Simulation summary

When rutile GeO2 is calculated with DFT-PBEsol, the volume is 9.4 Å^3/atom. In the lab, it shows a volume of 9.26 Å³/atom (diffraction). We ran DFT-PBE on InGaAlSb3 (#44) and found that its volume is 32.2 Å^3/atom. We ran DFT (LDA) on V2O5 (#12) and found that its volume is 11.1 Å^3/atom. Experiment gives it a volume of 12.42 Å³/atom (diffraction). We ran LAK on ordered Cd0.5Hg0.5Te (#123) and found that its volume is 30.7 Å^3/atom. We ran DFT-r2SCAN on FeCo2NiB4 (#38) and found that its volume is 7.8 Å^3/atom. When ordered In0.2Ga0.4Al0.4Sb (#44) ((100) biaxial strain, ε = -2%) is calculated with PBE+D3(BJ), the volume is 29.7 Å^3/atom. When CuAlTi2O6 (R3) (+2.4% biaxial strain in the (0001) plane) is calculated with rigid-ion Morse (force field), the volume is 9.9 Å^3/atom. When AuCdGe8 (Cmmm) is calculated with PET-OMAD-S (machine-learned potential), the volume is 20.4 Å^3/atom.